Simulation summary

At the DFT (PBE) level, a Co4HfZrSi4(010) slab in C2/m (slab thickness = 3.7 Å) shows a γ_surf of 2.33 J m-2.
According to DFT (r2SCAN), N substituting for O (next to 3 In and 1 Zn) in CdZnIn4O8 in I-4m2 (1 in 16) has a length of lattice vector a of 6.441 Å, a c of 9.102 Å, a mean dopant–neighbour distance over the 4 closest atoms of 2.207 Å and a relative change in volume per atom of 0.476 %.
At the PBEsol+D3(BJ) level, PAsO4 in Pnma shows a harmonic mean of the directional hole effective masses of 3.290 m₀.
At the DFT (PBE) level, InAlSb2 in R3m shows a length of lattice vector a of 4.542 Å and a c of 22.26 Å.
According to DFT (PBEsol), Ge substituting for P in BaPS3 in P21/c (12.5% Ge) has a maximum local spin moment of 0.071 μ_B.
At the DFT (PBEsol) level, a (111)-oriented surface of diamond (carbon) (6.2 Å layer with hydrogen surface passivation) shows an E_vac − E_CBM of 0.92 eV.
According to DFT (LDA), neutral V(Cd) in a sheet of Cd2HgCl6 (simulation box of 27 atoms) has an E_vac − E_VBM of 7.96 eV.
At the DFT (LDA) level, neutral V(Sb) (site 2 of 2) in Bi2Sb2Se3Te3 in Cm (pure-element reservoirs, 30-atom supercell) (remark: doubtful: it includes the strain energy of another functional's geometry) shows a defect formation energy of 2.60 eV.
According to DFT (PBEsol), θ-Al2Cu has a D(E) averaged from about 0.4 eV below to about 0.4 eV above EF of 0.344 states/eV per atom.
According to DFT (LDA), a ScCoSi(010) slab in Pnma (slab thickness = 7.9 Å) has an average nearest-neighbor distance of 2.348 Å, a slab thickness d between the centres of the outermost atoms of 6.092 Å and a shortest interatomic distance of 2.216 Å.
At the GFN1-xTB (tight binding) level, Si3Ge in P-4m2 shows a maximum zone-centre vibrational frequency of the computational cell of 435.3 cm⁻¹ and an enthalpy of mixing ΔH_mix with respect to pure Fd-3m germanium and Fd-3m silicon of -71.61 meV per atom.
According to DFT (PBEsol), WGeSi in Ibam has a calculated band gap of 0.00 eV.
According to DFT (r2SCAN), In4AlPAs4 in Cm has a calculated width of the largest electronic gap close to EF of 0.374 eV and a calculated occupied-unoccupied gap of 0.374 eV.
At the DFT (PBEsol) level, a neutral Si-on-Ge antisite in SnSi3Ge4 in P-43m (32-atom cell) shows a calculated width of the largest electronic gap close to EF of 0.219 eV and a calculated occupied-unoccupied gap of 0.219 eV.
According to r²SCAN+D3(BJ), Sb(S) (site 3 of 4) in ZrSn3S8 in C2/m (12.5% Sb doping) has a length of lattice vector a of 25.71 Å, a unit-cell parameter b of 3.664 Å, a c of 6.450 Å, a mean dopant–neighbour distance over the 3 closest atoms of 2.913 Å and a relative change in volume per atom of 7.150 %.
Experiment gives GaAl3O6 (alloy, R-3c) a band gap of 7.88 eV (film, XPS energy-loss onset). At the SCAN level, neutral H(i) in GaAl3O6 in R3 (simulation box of 40 atoms) shows a calculated width of the largest electronic gap close to EF of 4.895 eV and a calculated occupied-unoccupied gap of 0.000 eV.
At the PBE+D3(BJ) level, TiMoS3Te in P3m1 (remark: doubtful) shows a spin polarisation of the electronic states near the Fermi level of 3.48 %.
According to DFT (r2SCAN), a MgPdO2(10-10) slab in R-3m (slab thickness = 4.4 Å) (remark: doubtful: it includes the strain energy of another functional's geometry) has a γ_surf of 0.99 J m-2.
At the PET-OMat-S (machine-learned potential) level, a body-centered cubic strontium(001) slab (slab thickness = 21.0 Å) shows a γ_surf of 0.29 J m-2.
According to DFT (PBEsol), GaAlNP in P3m1 has a length of lattice vector a of 3.500 Å and a c of 5.817 Å.
At the DFT (PBE) level, CrHfCN in Cm shows a maximum local spin moment of 1.964 μ_B.
At the PBE+D3(BJ) level, neutral Al(Cu) (site 2 of 2) in Cu3Al in P4/mmm (simulation box of 32 atoms) shows a D(E) averaged from about 0.4 eV below to about 0.4 eV above EF of 0.295 states/eV per atom.
At the r²SCAN+rVV10 level, Ta2NbTe6 in C2/m shows a D(E) averaged from about 0.4 eV below to about 0.4 eV above EF of 0.354 states/eV per atom.
According to DFT (LDA), a 2D sheet of WS2 (tungsten disulfide) in P63/mmc (layer count 1) has a harmonic mean of the directional hole effective masses of 0.417 m₀.
According to rev-vdW-DF2, Sb(Te) (next to 3 W) in WMoTe4 in P-6m2 (substituted fraction x = 1/16) has a length of lattice vector a of 3.530 Å, a c of 13.99 Å, a mean dopant–neighbour distance over the 3 closest atoms of 2.778 Å and a relative change in volume per atom of -0.905 %.
At the hybrid DFT (HSE06) level, a (11-20) slab of InGaNAs (~8 Å thick, indexed on the ordered crystal's axes, outermost As replaced by P) shows a calculated lowest direct bandgap of 1.209 eV.
At the DFT (LDA) level, a CrAlB3(010) slab in Cm (slab thickness = 5.9 Å) (remark: doubtful) shows a calculated band gap of 0.00 eV.
At the DFT (PBEsol) level, Mg6SiSn2 in Immm (remark: doubtful: it includes the strain energy of another functional's geometry) shows a heat of formation of -0.18 eV atom⁻¹.
According to PET-OMat-S (machine-learned potential), a SnSiC2(11-20) slab in R3m (slab thickness = 8.4 Å) has a γ_surf of 1.78 J m-2.
At the DFT (PBE) level, a PdCuSn2(010) slab in Pnnm (slab thickness = 14.1 Å) shows a γ_surf of 0.82 J m-2.
According to DFT (PBEsol), neutral V(N) in HfZrN2 in P-6m2 (simulation box of 36 atoms) has a mean outward relaxation of the nearest neighbours around the defect of 0.037 Å and a maximum host-atom displacement Δr_max of 0.082 Å.
In the lab, Ni2MnSn (Fm-3m) shows a volume of 13.91 Å³/atom (diffraction). According to DFT (PBEsol), Heusler Ni2MnSn in Fm-3m has a volume of 13.2 Å3/atom.